DFT results

NaKCs4At6 (C2/m, no. 12) | LDA | volume 49.4 Å³ per atom
Ba2LaZrO6 (C2/m), at 8 GPa | HSE | volume 15.7 Å³ per atom
Mg3Nb2 (R-3m) | SevenNet-l3i5 (machine-learned potential) | volume 21.1 Å³ per atom
delafossite palladium cobaltate (R-3m, no. 166) | r2SCAN+rVV10 | volume 10.1 Å³ per atom
Al2Co3Ta (P4/mmm, no. 123) | r²SCAN | volume 12.1 Å³ per atom
MoZn2O5 (C2, no. 5), at 6 GPa | PET-OMAD-S (machine-learned potential) | volume 11.5 Å³ per atom
TaMo5 (Cmmm), at 15 GPa | HSEsol | volume 14.8 Å³ per atom
B3N2P (Imm2, no. 44), +3.6% biaxial strain in the (100) plane | GFN1-xTB (tight binding) | volume 8.3 Å³ per atom
W3Nb (Immm, no. 71), at 6 GPa | HISS | volume 15.8 Å³ per atom
ScSF (P4/nmm, no. 129) | PBE0+SOC | volume 13.7 Å³ per atom
silver indium telluride (AgInTe2) (P-4m2, no. 115) | r²SCAN | volume 34.0 Å³ per atom [expt.: AgInTe2 (I-42d): volume = 33.02 Å³/atom (diffraction)]
In2ZnLa3 (P4/mmm, no. 123), +1.5% biaxial strain in the (001) plane | LDA | volume 27.3 Å³ per atom